According to r²SCAN+rVV10, a (21-1)-oriented surface of monoclinic ordered Ag3Sn1.5Ge1.5Si2P6 (Cm) has a surface energy of 1.02 J/m2.
At the r²SCAN+rVV10 level, the (31-2) surface of SbS2 (C2/m) shows a surface energy of 0.39 J/m2.
According to r²SCAN+U, Cu2Pd3O8 (C2/m) has a formation energy of -0.60 eV/atom.
At the r²SCAN level, orthorhombic IrNb6Si (Pmna) shows a magnetic moment of 0.00 μB/atom.
At the r²SCAN+U level, monoclinic Mn7Co3O11 (P21) shows a density of 4.80 g/cm³ and an energy above competing phases of 101 meV/atom.
According to r²SCAN, a (20-25)-oriented surface of rhombohedral Zn7Ta6 (R-3m) has a work function of 4.26 eV.
At the GGA-PBEsol level, orthorhombic Ag2Ca (Imma) shows a volume of 22.3 Å³/atom. As measured, it has a volume of 23.05 Å³/atom (diffraction).
According to r²SCAN, a (111)-oriented surface of tetragonal Ru4Nb2ScEr (P4/mmm) has a work function of 3.57 eV.